Calculated properties

| Crystal | Symmetry | Method | Remark | B$_0$ [GPa] | measured |
|---|---|---|---|---|---|
| antifluorite magnesium stannide | No. 225 | r2SCAN meta-GGA | - | 47 | bulk modulus 41.3 GPa (single crystal, from measured single-crystal elastic constants) |
| B2 MnNi | Pm-3m | DFT-LDA | - | 192 | - |
| PtRh$_3$CuAl$_3$ | No. 99 | PET-OMat-S (machine-learned potential) | - | 188 | - |
| WTaIrPt | No. 25 | MACE-MPA-0 (machine-learned potential) | - | 300 | - |
| Au$_3$Sn$_3$Si | No. 8 | PET-OMat-S (machine-learned potential) | - | 64 | - |
| diamond-cubic Ge | Fd-3m | PBE+D3(BJ) | - | 61 | bulk modulus 76.8 GPa |
| Ag$_2$CuSn | No. 187 | PET-MAD-S 1.6 (machine-learned potential) | - | 82 | - |
| Mn$_5$CdSe | No. 123 | PET-OMat-S (machine-learned potential) | - | 42 | - |
| TiNi$_2$Zn | No. 47 | GGA-PBE | - | 146 | - |
| MnCo$_2$ | No. 227 | GGA-PBEsol | - | 184 | - |
| copper | No. 225 | GFN1-xTB (tight binding) | - | 72 | bulk modulus 140 GPa (293 K, soft) |
| Mg$_4$Bi$_2$BrCl | No. 10 | PET-OMat-S (machine-learned potential) | doubtful: the cells may differ in a second way, such as a distortion that only some of them made, so their differences needn't come from the stated change | 28 | - |
| Nb$_3$W$_3$PtAl | No. 146 | SevenNet-l3i5 (machine-learned potential) | - | 202 | - |
| ScBi$_2$FeO$_6$ | No. 146 | PET-OMat-S (machine-learned potential) | - | 103 | - |
| ZrNb$_5$CN$_5$ | No. 99 | MACE-MPA-0 (machine-learned potential) | - | 292 | - |
| PbSiGe2 | P3m1 | PET-MAD-S 1.6 (machine-learned potential) | - | 55 | - |